Nb<sub>3</sub>InC<sub>2</sub> (niobium indium carbide) [P6<sub>3</sub>/mmc, no. 194]
functional: DFT-r2SCAN
computed band gap E<sub>g</sub>: 0.00 eV

LiCuGa<sub>2</sub>O<sub>4</sub> (lithium copper gallium oxide) [Pc, no. 7]
functional: DFT-HSE06
computed band gap E<sub>g</sub>: 1.62 eV

Na3LiBe4Sb4 [P-3m1]
functional: HSE06+D3
computed band gap E<sub>g</sub>: 0.82 eV

KTlBr<sub>4</sub> (potassium thallium bromide) [I4mm, no. 107]
functional: r2SCAN+rVV10
computed band gap E<sub>g</sub>: 1.90 eV

BiCuOI2 [R3m]
functional: HSE06+D3
computed band gap E<sub>g</sub>: 1.40 eV

lanthanum hafnium oxide [P2<sub>1</sub>, no. 4]
functional: DFT-HSE06
computed band gap E<sub>g</sub>: 5.96 eV
lab value: La2Hf2O7 (amorphous): optical gap 5.45 eV (film, indirect, annealed at 900 C, transmittance Tauc plot)

Sc<sub>2</sub>MgC (scandium magnesium carbide) [P6<sub>3</sub>/mmc, no. 194]
functional: DFT-r2SCAN
computed band gap E<sub>g</sub>: 0.00 eV

Ca<sub>3</sub>ReN<sub>3</sub> (calcium rhenium nitride) [P6<sub>3</sub>/m, no. 176]
functional: DFT-r2SCAN
computed band gap E<sub>g</sub>: 0.00 eV

Na<sub>4</sub>Mg<sub>3</sub>CdH<sub>12</sub> (sodium magnesium cadmium hydride) [P2<sub>1</sub>/c, no. 14]
functional: DFT-HSE06
computed band gap E<sub>g</sub>: 3.26 eV

Mg<sub>3</sub>AsN [P6<sub>3</sub>/mmc, no. 194]
functional: DFT-HSE06
computed band gap E<sub>g</sub>: 0.35 eV

K<sub>3</sub>Pd<sub>8</sub>Hg intermetallic [R3m, no. 160]
functional: BEEF-vdW
computed band gap E<sub>g</sub>: 0.00 eV

Pb<sub>2</sub>RhTaO<sub>6</sub> (lead rhodium tantalum oxide) [Fm-3m, no. 225]
functional: DD-r2SCANH with spin-orbit coupling
computed band gap E<sub>g</sub>: 2.58 eV

GaSn2Br5 [Cmcm]
functional: DFT-HSE06
computed band gap E<sub>g</sub>: 2.28 eV

LiNdW<sub>2</sub>O<sub>8</sub> (lithium neodymium tungsten oxide) [I-4, no. 82]
functional: DFT-r2SCAN
remark: 4f levels left out
computed band gap E<sub>g</sub>: 4.51 eV

Pd<sub>19</sub>Ga<sub>2</sub>Te<sub>30</sub>Br<sub>6</sub> [P-1, no. 2]
functional: r2SCAN+rVV10
computed band gap E<sub>g</sub>: 0.00 eV

HfIrAs (hafnium iridium arsenide) [Pnma, no. 62]
functional: DFT-r2SCAN
computed band gap E<sub>g</sub>: 0.00 eV

Cu7Sn6Bi3 [R-3m]
functional: DFT-r2SCAN
computed band gap E<sub>g</sub>: 0.00 eV

ordered As<sub>2</sub>Te<sub>0.5</sub>Se<sub>2.5</sub> [Cm, no. 8]
functional: G0W0 with spin-orbit coupling
computed band gap E<sub>g</sub>: 0.95 eV
lab value: As2Te0.5Se2.5 (alloy, amorphous): optical gap 1.13 eV (298 K, photon energy where absorption coefficient is about 8 cm-1, optical transmission)

Sr16Bi7PtSc7SnO48 [P-1]
functional: r2SCANh
computed band gap E<sub>g</sub>: 2.38 eV

Bi5GaSi6O21 [C2]
functional: B3LYP
computed band gap E<sub>g</sub>: 4.33 eV

MgAl<sub>4</sub>ON<sub>4</sub> [R3m, no. 160]
functional: HSE06+D3
computed band gap E<sub>g</sub>: 5.91 eV

Ra<sub>9</sub>Sn<sub>4</sub>O<sub>16</sub>(O<sub>2</sub>) [P4/m, no. 83]
functional: DFT-r2SCAN
computed band gap E<sub>g</sub>: 2.03 eV

Sr<sub>4</sub>Cu(PO<sub>4</sub>)<sub>3</sub> [I-42d, no. 122]
functional: DFT-HSE06
computed band gap E<sub>g</sub>: 4.40 eV

perovskite CsCaH3 [Pm-3m]
functional: G0W0 with spin-orbit coupling
computed band gap E<sub>g</sub>: 5.83 eV

Sn<sub>7</sub>Ge<sub>15</sub>IrO<sub>44</sub>(PO<sub>4</sub>) [P1, no. 1]
functional: r2SCANh
computed band gap E<sub>g</sub>: 1.81 eV

gallium(III) nitride [Pbca, no. 61]
functional: DFT-HSE06
computed band gap E<sub>g</sub>: 3.19 eV
lab value: GaN (P63mc): band gap 3.34 eV

TaW<sub>2</sub>Ir intermetallic [P4/nmm, no. 129]
functional: DFT-r2SCAN
computed band gap E<sub>g</sub>: 0.00 eV

NaCu<sub>2</sub>Ta<sub>4</sub>O<sub>12</sub> (sodium copper tantalum oxide) [Immm, no. 71]
functional: DFT-HSE06
computed band gap E<sub>g</sub>: 0.49 eV

NaGdNiWO6 [P21]
functional: DFT-HSE06
computed band gap E<sub>g</sub>: 4.49 eV

cobalt monogermanide [Pnma, no. 62], spin polarization neglected
functional: DFT-r2SCAN
computed band gap E<sub>g</sub>: 0.00 eV
lab value: CoGe (P213): band gap 0 eV (metallic, no gap)

Ba<sub>2</sub>BeO<sub>3</sub> (barium beryllium oxide) [C2/m, no. 12]
functional: TASK
computed band gap E<sub>g</sub>: 4.76 eV

Mg<sub>6</sub>Be<sub>6</sub>PbSn<sub>11</sub>P<sub>24</sub> [C2, no. 5]
functional: r2SCANh
computed band gap E<sub>g</sub>: 1.61 eV